Computed values

* D8₈ Mn5Si3: rVV10 V/N 11.6 Å³ per atom [experiment: volume 12.44 Å³/atom (diffraction)]
* CuFeSe2 [P-42m], on the r2SCAN structure: B3LYP calculated bandgap 1.82 eV
* hexagonal Laves phase Mg2Ca: r2SCAN0 a-axis length 6.210 angstrom, c-axis lattice parameter 10.252 angstrom [experiment: a = 6.253, c = 10.143 Å (diffraction)]
* titanite-type CaSi2O5 [C2/c, #15]: B3LYP a-axis length 6.426 angstrom, unit cell dimension b 8.436 angstrom, c-axis lattice parameter 6.617 angstrom, β angle 113.82 deg [experiment: a = 6.342 Å (single crystal, single-crystal X-ray diffraction at room pressure, on the paper's own axes)]
* tetragonal InPS4 [I-4, #82]: PBE+D3 a-axis length 5.595 angstrom, c-axis lattice parameter 9.085 angstrom [experiment: a = 5.6, c = 9.02 Å (structure determination)]
* KBiSe2 [R-3m]: SCAN a-axis length 4.271 angstrom, c-axis lattice parameter 22.977 angstrom [experiment: a = 4.264, c = 23.029 Å (298 K, synchrotron powder diffraction)]
* orthorhombic gadolinium orthoferrite: DFT-PBE second-order elastic constant C33 257 GPa, second-order elastic constant C44 75.0 GPa, second-order elastic constant C66 98.6 GPa
* nichromite (nickel chromite): r2SCAN+U compression modulus 192 GPa [experiment: NiCr2O4 (I41/amd): bulk modulus 183 GPa (powder, 300 K, synchrotron XRD in helium-loaded diamond-anvil cell)]